First-principles data

tetragonal ordered Sr<sub>0.5</sub>Ca<sub>0.5</sub>HfO<sub>3</sub> in P4/mmm, no. 123 by DFT (PBE) => calculated band-gap energy 3.86 eV
monoclinic manganese selenide Mn<sub>5</sub>Se<sub>8</sub> in C2/m, no. 12 by HSEsol => calculated band-gap energy 0.00 eV
monoclinic iron zinc silicide Fe<sub>6</sub>ZnSi in P2/m, no. 10, +1.6% uniaxial deformation along [100] by DFT (PBE) => calculated band-gap energy 0.00 eV
rock-salt cadmium(II) sulfide in Fm-3m, no. 225 by GW (G0W0@PBE) => calculated band-gap energy 0.88 eV [measured: CdS (wurtzite, zincblende): band gap = 2.42 eV (300 K, direct)]
hexagonal tungsten disulphide (WS<sub>2</sub>) in P6<sub>3</sub>/mmc, no. 194, cell parameters taken from WSe<sub>2</sub> by rev-vdW-DF2 => calculated band-gap energy 0.63 eV [measured: WS2 (layered van der Waals crystal, P63/mmc): band gap = 1.4 eV (300 K, ionic liquid-gated ambipolar transistor transfer curves)]
orthorhombic Ca<sub>3</sub>PSb in Pmm2, no. 25, -0.75% isotropic strain within the (010) plane by GW (G0W0@PBE) => calculated band-gap energy 1.01 eV
wurtzite CdSe in P63mc, +2% uniaxial strain along [0001] by DFT (PBE) => calculated band-gap energy 0.47 eV [measured: unstrained CdSe (hexagonal, P63mc): band gap = 1.7 eV]
hexagonal Co-Ag compound CoAg<sub>3</sub> in P-6m2, no. 187, -1% isotropic strain within the (0001) plane by DFT (PBE) => calculated band-gap energy 0.00 eV
rhombohedral ordered NaTa<sub>0.5</sub>Nb<sub>0.5</sub>O<sub>3</sub> in R3, no. 146 by PBE0@PBE => calculated band-gap energy 5.25 eV
trigonal caesium antimony chloride (Cs<sub>3</sub>Sb<sub>2</sub>Cl<sub>9</sub>) in P-3m1, no. 164, cell parameters taken from Cs<sub>3</sub>Sb<sub>2</sub>Br<sub>9</sub> by PBE+D4 => calculated band-gap energy 2.48 eV [measured: unstrained Cs3Sb2Cl9 (P321): optical gap = 2.86 eV (single crystal, 295 K, UV-vis absorption edge)]
rhombohedral scandium bismuth aluminum oxide ScBi<sub>2</sub>AlO<sub>6</sub> in R3, no. 146 by SCAN => calculated band-gap energy 3.28 eV
Hg2Ca2AsSb in P4mm by rSCAN => calculated band-gap energy 0.00 eV
cubic Li-La-Cd compound Li<sub>2</sub>LaCd in Fm-3m, no. 225, cell parameters taken from Li<sub>2</sub>LaIn by WC => calculated band-gap energy 0.00 eV
Li2SbNbO6 in R-3, +0.75% uniaxial strain along [0001] by HSE06@PBE => calculated band-gap energy 4.70 eV
Sn3Ge in C2/c, -3.6% biaxial strain in the (001) plane by DFT (PBEsol) => calculated band-gap energy 0.00 eV
hexagonal niobium(IV) selenide (NbSe<sub>2</sub>) in P6<sub>3</sub>/mmc, no. 194, external pressure of 2 GPa by DFT-LDA => calculated band-gap energy 0.00 eV [measured: NbSe2 (P63/mmc) at ambient pressure: band gap = 0 eV (a metal, no gap)]